{"formula": "AuCu3-type TmPt3", "experimental value": "a = 4.042 Å (ordered Cu3Au type)", "xc": "DFT-LDA", "lattice parameter a [angstrom]": 3.996}
{"formula": "K2SiO3", "sg": "P21/c, #14", "xc": "r2SCAN+rVV10", "lattice parameter a [angstrom]": 6.233, "cell parameter along the b axis [angstrom]": 12.652, "lattice parameter c [angstrom]": 15.663, "∠(a, c) [degrees]": 107.47}
{"formula": "EuCdGeS4", "sg": "Ama2, #40", "xc": "HSEsol", "lattice parameter a [angstrom]": 10.212, "cell parameter along the b axis [angstrom]": 10.108, "lattice parameter c [angstrom]": 6.387}
{"formula": "beta-Ag2Te", "sg": "P21/c", "experimental value": "a = 8.162, b = 4.467, c = 8.973 Å (monoclinic beta phase, P21/c setting, on the paper's own axes)", "xc": "RPBE", "lattice parameter a [angstrom]": 8.145, "cell parameter along the b axis [angstrom]": 4.622, "lattice parameter c [angstrom]": 9.246, "∠(a, c) [degrees]": 121.58}
{"formula": "B2 IrAl", "sg": "Pm-3m, #221", "experimental value": "a = 2.988 Å (B2, Ir-rich, nominal 49 at.% Al, ingot alloy, XRD)", "xc": "vdW-DF2", "lattice parameter a [angstrom]": 3.075}
{"formula": "CaMn2O4", "sg": "Pbcm, #57", "experimental value": "a = 3.147, b = 9.953, c = 9.672 Å (20 K, diffraction, on the paper's own axes)", "xc": "r2SCAN+D4", "lattice parameter a [angstrom]": 3.151, "cell parameter along the b axis [angstrom]": 9.910, "lattice parameter c [angstrom]": 9.651}
{"formula": "scacchite (MnCl2)", "sg": "R-3m, #166", "experimental value": "a = 3.686 Å (CdCl2 type)", "xc": "r2SCAN+D3", "remark": "D3 may have made this false", "lattice parameter a [angstrom]": 3.661, "lattice parameter c [angstrom]": 17.465}
{"formula": "A15 Nb3Al", "experimental value": "a = 5.19 Å (powder)", "xc": "r2SCAN+D4", "lattice parameter a [angstrom]": 5.174}
{"formula": "1T-HfTe2", "sg": "P-3m1", "experimental value": "a = 3.951, c = 6.659 Å (CdI2 type)", "xc": "vdW-DF3-opt2", "lattice parameter a [angstrom]": 3.922, "lattice parameter c [angstrom]": 6.655}
{"formula": "PbBi2S4", "sg": "Pnma, #62", "experimental value": "a = 11.79, b = 14.59, c = 4.1 Å (orthorhombic galenobismutite, Pnam, Pnam setting, X-ray diffraction, on the paper's own axes)", "xc": "MS2", "lattice parameter a [angstrom]": 11.793, "cell parameter along the b axis [angstrom]": 4.064, "lattice parameter c [angstrom]": 14.568}
{"formula": "EuCdGeSe4", "sg": "Ama2, #40", "experimental value": "a = 10.752, b = 10.627, c = 6.674 Å (293 K, X-ray diffraction, on the paper's own axes)", "xc": "AM05", "lattice parameter a [angstrom]": 10.629, "cell parameter along the b axis [angstrom]": 10.486, "lattice parameter c [angstrom]": 6.637}
{"formula": "FeOCl", "sg": "Pmmn", "experimental value": "a = 3.79 Å (on the paper's own axes)", "xc": "DFT (PBE)", "lattice parameter a [angstrom]": 3.376, "cell parameter along the b axis [angstrom]": 3.698, "lattice parameter c [angstrom]": 8.831}
{"formula": "BaSm2ZnO5", "sg": "Pnma", "experimental value": "a = 12.588, b = 5.812, c = 7.204 Å (powder X-ray Rietveld refinement, on the paper's own axes)", "xc": "DFT (PBEsol)", "lattice parameter a [angstrom]": 12.475, "cell parameter along the b axis [angstrom]": 5.769, "lattice parameter c [angstrom]": 7.160}
{"formula": "LuNi2B2C", "sg": "I4/mmm, #139", "experimental value": "a = 3.464, c = 10.631 Å (diffraction)", "xc": "HSE06+D3", "lattice parameter a [angstrom]": 3.428, "lattice parameter c [angstrom]": 10.270}
{"formula": "cervantite (SbO2)", "experimental value": "a = 5.436, b = 4.81, c = 11.76 Å (diffraction, on the paper's own axes)", "xc": "DFT (r2SCAN)", "lattice parameter a [angstrom]": 5.452, "cell parameter along the b axis [angstrom]": 4.832, "lattice parameter c [angstrom]": 11.839}
{"formula": "TaPt3", "sg": "P21/m, #11", "xc": "AM05", "lattice parameter a [angstrom]": 4.860, "cell parameter along the b axis [angstrom]": 5.525, "lattice parameter c [angstrom]": 9.256, "∠(a, c) [degrees]": 100.63}
{"formula": "L12 ScAl3", "experimental value": "a = 4.103 Å (L12 ordered cubic, 300 K)", "xc": "rev-vdW-DF2", "lattice parameter a [angstrom]": 4.091}
{"formula": "tetragonal SrWO4", "experimental value": "a = 5.414, c = 11.93 Å (powder, X-ray diffraction)", "xc": "SCAN", "lattice parameter a [angstrom]": 5.402, "lattice parameter c [angstrom]": 11.870}
{"formula": "Li2PbGeS4", "sg": "I-42m", "experimental value": "a = 6.522, c = 7.76 Å", "xc": "hybrid DFT (HSE06)", "lattice parameter a [angstrom]": 6.513, "lattice parameter c [angstrom]": 7.857}
{"formula": "V", "sg": "Im-3m", "experimental value": "a = 3.027 Å (diffraction)", "xc": "rev-vdW-DF2", "lattice parameter a [angstrom]": 2.974}
{"formula": "TiOBr", "sg": "Pmmn", "experimental value": "a = 3.485 Å (short in-plane axis, on the paper's own axes)", "xc": "MS2", "lattice parameter a [angstrom]": 3.514, "cell parameter along the b axis [angstrom]": 3.777, "lattice parameter c [angstrom]": 8.986}
{"formula": "GaSb", "experimental value": "a = 6.09 Å (cubic, single crystal)", "xc": "B3LYP", "lattice parameter a [angstrom]": 6.243}
{"formula": "Ni", "sg": "Fm-3m", "experimental value": "a = 3.52 Å", "xc": "vdW-DF-cx", "lattice parameter a [angstrom]": 3.473}
{"formula": "Sr-åkermanite (Sr2MgSi2O7)", "sg": "P-421m, #113", "experimental value": "a = 8.011, c = 5.164 Å (295 K, powder XRD)", "xc": "PBE0", "lattice parameter a [angstrom]": 8.018, "lattice parameter c [angstrom]": 5.172}
{"formula": "SrMgSnSe4", "sg": "Fdd2, #43", "experimental value": "a = 21.76, b = 21.858, c = 13.406 Å (293 K, diffraction, on the paper's own axes)", "xc": "BLYP", "lattice parameter a [angstrom]": 22.709, "cell parameter along the b axis [angstrom]": 22.848, "lattice parameter c [angstrom]": 13.798}
{"formula": "cubic BAs", "sg": "F-43m", "experimental value": "a = 4.777 Å", "xc": "DFT-LDA", "lattice parameter a [angstrom]": 4.732}
{"formula": "CdSb", "sg": "Pbca", "experimental value": "a = 6.47 Å (300 K, on the paper's own axes)", "xc": "DFT-LDA", "lattice parameter a [angstrom]": 6.378, "cell parameter along the b axis [angstrom]": 8.139, "lattice parameter c [angstrom]": 8.447}
{"formula": "orthorhombic perovskite TbScO3", "experimental value": "a = 5.73, b = 7.916, c = 5.464 Å (orthorhombic perovskite, Pnma setting, powder X-ray diffraction, on the paper's own axes)", "xc": "DFT (PBEsol)", "lattice parameter a [angstrom]": 5.698, "cell parameter along the b axis [angstrom]": 7.873, "lattice parameter c [angstrom]": 5.405}
{"formula": "Cs2ZnSn3Se8", "sg": "P212121, #19", "experimental value": "a = 7.815, b = 12.653, c = 18.375 Å (293 K, diffraction, on the paper's own axes)", "xc": "BEEF-vdW", "lattice parameter a [angstrom]": 8.034, "cell parameter along the b axis [angstrom]": 13.600, "lattice parameter c [angstrom]": 18.983}
{"formula": "Mo2BC", "sg": "Cmcm, #63", "xc": "revPBE", "lattice parameter a [angstrom]": 3.115, "cell parameter along the b axis [angstrom]": 17.537, "lattice parameter c [angstrom]": 3.079}
{"formula": "RbCu2VS4", "sg": "Ama2, #40", "experimental value": "a = 7.382, b = 18.187, c = 5.413 Å (293 K, diffraction, on the paper's own axes)", "xc": "DFT (r2SCAN)", "lattice parameter a [angstrom]": 7.409, "cell parameter along the b axis [angstrom]": 18.427, "lattice parameter c [angstrom]": 5.393}
{"formula": "B33 ZrNi", "sg": "Cmcm", "experimental value": "a = 3.262, b = 9.972, c = 4.103 Å (orthorhombic Cmcm, 300 K, powder XRD, on the paper's own axes)", "xc": "r2SCAN-L", "lattice parameter a [angstrom]": 3.297, "cell parameter along the b axis [angstrom]": 10.007, "lattice parameter c [angstrom]": 4.058}